Calculated properties

Q: What does r2SCAN meta-GGA give for Mg3Zn3S5Se in P1 (ε_[100] = -1.2%, uniaxial)?
A: The electron band mass is 0.23 m_e.

Task: estimate the TASK result for LiAgAl2Se4 in I-4 (in the unit cell of LiAgGa2Se4).
Answer: calculated energy band gap 3.64 eV

Task: estimate the SevenNet-0 (machine-learned potential) result for V2MoSi in Ama2.
Answer: VRH shear modulus G 60.31 GPa, VRH-averaged elastic modulus E 165.4 GPa, Hill-averaged Poisson ratio 0.371, polycrystalline P-wave velocity 6.550 km/s, transverse acoustic velocity v_T in polycrystalline form 2.964 km/s and Debye temperature from elastic constants 416.2 K

Task: estimate the GW (G0W0@r²SCAN) result for orthorhombic BaSi2 in Pnma.
Answer: calculated direct band gap 1.545 eV
Experiment gives BaSi2 (Pnma) a smallest direct gap of 1.39 eV (film, 500 nm, 295 K, direct absorption edge from photocurrent spectrum).

Q: What does PET-OMAD-S (machine-learned potential) give for ZnSiSb2 in Pna2_1?
A: The volume is 27.0 Å3/atom.

Task: estimate the DFT (PBEsol) result for Zn4S3Se in P-4m2.
Answer: single-crystal elastic constant C33 101.7 GPa, single-crystal elastic constant C44 45.08 GPa, Hill-averaged Poisson ratio 0.310, polycrystalline P-wave velocity 5.112 km/s, transverse acoustic velocity v_T in polycrystalline form 2.683 km/s and Debye temperature from elastic constants 329.0 K

Q: What does MACE-MPA-0 (machine-learned potential) give for Zr2N2Te in P-3m1 (ε_[11-20] = +1.5%, uniaxial)?
A: The volume is 17.0 Å3/atom.

Q: What does HSE06 hybrid DFT give for Mo2VSe2Te4 in P3m1 (biaxial ε_∥ = +1%, (0001) plane)?
A: The largest on-site spin moment is 1.427 μB.

Q: What does SevenNet-0 (machine-learned potential) give for Ba2SrZr2HfO9 in P-3m1?
A: The lowest zone-centre optic mode frequency (negative when imaginary) is -90.58 cm^-1.

Q: What does r2SCAN meta-GGA give for alpha-Sr2VO4 in I4/mmm (biaxial ε_∥ = -1%, (100) plane)?
A: The volume is 13.0 Å3/atom.
In the lab, unstrained Sr2VO4 (I4/mmm) shows a volume of 13.22 Å³/atom (diffraction).

Q: What does DFT (PBEsol) give for HfBi in P2_13?
A: The volume is 23.3 Å3/atom.

Task: estimate the HSEsol result for Cd2Ru3O8 in C2/m.
Answer: largest on-site spin moment 1.336 μB

Task: estimate the r2SCAN meta-GGA result for Zr2CoZn in P4/mmm (remark: not the ground state; doubtful).
Answer: ρ 7.458 g/cm³, mean nearest-neighbour distance 2.785 Å, unit-cell parameter a 3.243 Å, c lattice constant 6.495 Å and mean distance d_avg of the 14 nearest atoms from the Zr site 2.997 Å

Q: What does M06-2X give for AlSiSb in P3m1 (biaxial ε_∥ = +1.5%, (11-20) plane)?
A: The calculated energy band gap is 2.36 eV.

Q: What does GFN1-xTB (tight binding) give for InAl5P2As4 in P3m1 (under 0.5 GPa)?
A: The volume is 22.2 Å3/atom.

Task: estimate the PET-MAD-S 1.6 (machine-learned potential) result for Pd4Ag5 in Immm (biaxial ε_∥ = -3%, (100) plane).
Answer: volume 15.9 Å3/atom